Within rev-vdW-DF2, NiMn in Amm2 (at 15 GPa) is found to have a magnetic moment of 0.0 μB/atom.
MoReSe4 in Cm was studied in DFT-LDA, where its formation energy equals -0.4 eV/atom.
InAlPAs in R3m (+1% biaxial strain in the (0001) plane) was studied in DFT (PBEsol) (remark: without LO-TO splitting), where its highest zone-center phonon equals 366 cm-1.
rock-salt ZnO in Fm-3m was studied in DFT-LDA, where its formation energy equals -1.6 eV/atom. Experimentally, ZnO (zincite, P63mc) has a formation enthalpy of -348.28 kJ/mol (298 K).
TaNbTe5 in Pm was studied in PET-OMAD-S (machine-learned potential), where its volume equals 35 Å³/atom.
ZrSi3O8 in Cm was studied in DFT (PBE), where its volume equals 11 Å³/atom.
RbCa4AsO3 in P-6m2 (-1.6% uniaxial strain along [0001]) was studied in DFT (PBE), where its lowest optical phonon at the zone centre (negative if imaginary) equals -29.90 cm⁻¹, its mean electronic relative permittivity equals 4.335 and its long-wavelength refractive index (mean over directions) equals 2.082.
CoNi3 in I4/mmm was studied in DFT-LDA, where its density of states within about 0.2 eV of the Fermi level equals 1.308 states/eV per atom, its mean Fermi velocity equals 2.506 10⁵ m/s, its spin polarisation near the Fermi level equals -73.35 % and its largest spin moment on one atom equals 1.621 μB. As measured, CoNi3 (alloy, Fm-3m) has an ordered moment of 1.9 μB (for Co, neutron diffuse scattering).
Within DFT-LDA, HfNbN2 in P4/mmm is found to have a density of 11.58 g/cm³, a mean distance to the nearest neighbour of 2.204 Å, a lattice constant a of 3.116 Å, a lattice constant c of 4.420 Å and a mean distance from the Nb site to its 6 nearest neighbours of 2.206 Å.
Within PW91, CrNbN2 in P-6m2 (spins ferromagnetic) is found to have a magnetic moment of 0.2 μB/atom.
lithium aluminum telluride in R3m was studied in MACE-MPA-0 (machine-learned potential), where its elastic constant C44 equals 10.37 GPa.
Within PBE+D4, Bi2Sb2Se3Te3 in R3m is found to have a calculated band gap of 0.2 eV.
Within DFT (PBEsol), Li4BaMgSi2 in Pmm2 (-3.6% biaxial strain in the (100) plane, other dimensions held) is found to have a mean distance to the nearest neighbour of 2.656 Å, a shortest distance from Mg to its first shell of neighbours of 2.875 Å and a longest distance from Mg to its first shell of neighbours of 3.280 Å.
PbSiGe2 in Pmm2 was studied in DFT (PBEsol), where its bulk modulus equals 56 GPa.
Within DFT (PBEsol), MnRhGe in P-62m is found to have a formation energy of -0.4 eV/atom.
InScPI in P-6m2 was studied in rev-vdW-DF2, where its volume equals 31 Å³/atom.